{"formula": "KIn3S5", "sg": "R32", "xc": "r²SCAN+rVV10", "density [g/cm³]": 3.66, "energy above competing phases [meV/atom]": 48, "cohesive energy [eV/atom]": 3.60}
{"formula": "scandium monoxide (ScO)", "sg": "#225", "xc": "DFT-PBEsol", "resistivity at 300 K of a square wire 8 nm wide [μΩ cm]": 30.9}
{"formula": "GdRuZnB₆", "sg": "#55", "xc": "DFT-r2SCAN", "density [g/cm³]": 7.28, "energy above competing phases [meV/atom]": 81, "cohesive energy [eV/atom]": 5.83}
{"formula": "rock salt calcium telluride", "xc": "DFT-r2SCAN", "density [g/cm³]": 4.29, "energy above competing phases [meV/atom]": -1006, "cohesive energy [eV/atom]": 4.10, "measured": "density 4.33 g/cm³ (B1), cohesive energy 662 kJ/mol, or 3.43 eV per atom (heats of formation)"}
{"formula": "RbKTe₂", "sg": "#55", "xc": "r²SCAN+rVV10", "formation energy [eV per atom]": -1.0}
{"formula": "magnesium hexafluorotitanate (MgTiF₆)", "sg": "#148", "xc": "DFT-r2SCAN", "density [g/cm³]": 2.92, "energy above competing phases [meV/atom]": -63, "cohesive energy [eV/atom]": 5.22}
{"formula": "Bi₃Se₄", "sg": "#166", "xc": "r²SCAN+D4", "density [g/cm³]": 7.62, "energy above competing phases [meV/atom]": 78, "states at Fermi level [per eV per atom]": 0.38}
{"formula": "Cs₂Sn₂O₃(01-15) surface", "sg": "#166", "xc": "DFT-r2SCAN", "surface energy [J/m²]": 0.4}
{"formula": "WMoS₄", "sg": "#160", "xc": "r²SCAN+rVV10", "volume [Å³ per atom]": 18}
{"formula": "LaMg₂TaN₄", "sg": "#121", "xc": "DFT-r2SCAN", "magnetic moment [μB per atom]": 0.0}
{"formula": "LiNbO3-type MgTiO3", "sg": "R3c", "xc": "DFT-HSE06", "calculated band gap [eV]": 5.1, "measured": "MgTiO3 (geikielite, R-3): band gap 3.7 eV"}
{"formula": "DyNiCuSi2", "sg": "P4/nmm", "xc": "DFT-r2SCAN", "volume [Å³ per atom]": 15}
{"formula": "rock salt indium monoselenide", "sg": "#225", "xc": "r²SCAN+rVV10", "width of the clear window above the lowest plasmon [eV]": 0.44, "width of the hyperbolic range of photon energy [eV]": 0.00, "chroma C*": 33, "lightness L*": 47, "redness a*": 3, "yellowness b*": -33}
{"formula": "GaAl4P5", "sg": "Cmc21", "case": "temperature: 300, grain: 20", "xc": "Boltzmann equation in r²SCAN+rVV10", "mean lattice thermal conductivity at 300 K by the Boltzmann equation in r2SCAN [W/(m K)]": 42.09, "lattice thermal conductivity in its worst direction at 300 K by the Boltzmann equation in r2SCAN [W/(m K)]": 27.22, "ratio of the best direction's lattice thermal conductivity to the worst's at 300 K by the Boltzmann equation in r2SCAN": 2.00, "mean width of the phonons, as a share of their frequency, at 300 K by the Boltzmann equation in r2SCAN [%]": 0.40, "share of the lattice thermal conductivity that is tunnelling between modes at 300 K by the Boltzmann equation in r2SCAN [%]": 0.58, "mean lattice thermal conductivity in r2SCAN with dispersion forces at 300 K in grains of 20 nm [W/(m K)]": 6.8}
{"formula": "cuprous selenide (Cu₂Se)", "sg": "#29", "xc": "r²SCAN+rVV10", "formation energy [eV per atom]": -0.1, "measured": "Cu2Se (P21/c): formation enthalpy -65.7 kJ/mol (powder, 298.15 K, EMF)"}
{"formula": "Sn₂SeS", "sg": "#31", "xc": "DFT-r2SCAN", "formation energy [eV per atom]": -0.5}
{"formula": "K₄Tl₄Al₆Si₆O₂₄ClF", "sg": "#195", "xc": "DFT-r2SCAN", "formation energy [eV per atom]": -2.8}
{"formula": "Sr₂OBr₂", "sg": "#72", "xc": "G0W0 with spin-orbit coupling", "calculated band gap [eV]": 5.5}
{"formula": "LiBe₅NOF₁₂", "sg": "#1", "xc": "HSE06+D3", "volume [Å³ per atom]": 12}
{"formula": "NaSr₃Bi₃WO₁₂", "sg": "#1", "xc": "DFT-r2SCAN", "density [g/cm³]": 7.07, "energy above competing phases [meV/atom]": 45, "cohesive energy [eV/atom]": 4.89}
{"formula": "Pd₂Cu₃", "sg": "#139", "xc": "DFT-r2SCAN", "magnetic moment [μB per atom]": 0.0}
{"formula": "thionyl fluoride (SOF₂)", "sg": "#8", "xc": "HSE06+D3", "calculated band gap [eV]": 7.1}
{"formula": "NaGa₃SnP₄(11-20) surface", "sg": "#156", "xc": "DFT-r2SCAN", "surface energy [J/m²]": 0.9}
{"formula": "alpha-MgH2", "sg": "P42/mnm", "xc": "G0W0 from r²SCAN", "calculated least direct gap by G0W0 with spin-orbit coupling [eV]": 7.26, "calculated excess of the least direct gap over the band gap by G0W0 with spin-orbit coupling [eV]": 0.90}
{"formula": "LiAlGe6", "sg": "P-1", "case": "(12-1) surface", "xc": "r²SCAN+rVV10", "surface energy [J/m²]": 1.1}
{"formula": "MoO3", "sg": "P21", "xc": "DFT-r2SCAN", "shear modulus [GPa]": 42, "Young's modulus [GPa]": 89}
{"formula": "AgBe₂AlTe₄", "sg": "#121", "xc": "DFT-HSE06", "calculated band gap [eV]": 2.4}
{"formula": "SrPtO₂(010) surface", "sg": "#47", "xc": "DFT-r2SCAN", "surface energy [J/m²]": 0.9}
{"formula": "CsCuF3", "sg": "I4/mcm", "xc": "r²SCAN+U", "bulk modulus [GPa]": 38}
{"formula": "Ca₆HfS₈", "sg": "#225", "xc": "DFT-HSE06", "calculated band gap [eV]": 3.3}
{"formula": "Pd₅Ag₃Au₄", "sg": "#115", "case": "spin-orbit: if heavy", "xc": "Ziman's formula (on r²SCAN's electron-phonon coupling, with PBEsol's spin-orbit correction)", "rise of the phonon-limited resistivity with temperature at 300 K in r2SCAN, with any correction for spin-orbit coupling [% per K]": 0.350}
{"formula": "BeGeN2", "sg": "Pmc21", "case": "temperature: 300, grain: 20", "xc": "Boltzmann equation in PET-MAD, on a structure that the potential relaxed and DFT didn't", "mean lattice thermal conductivity in grains of 20 nm at 300 K by the Boltzmann equation in a learned potential [W/(m K)]": 14.78}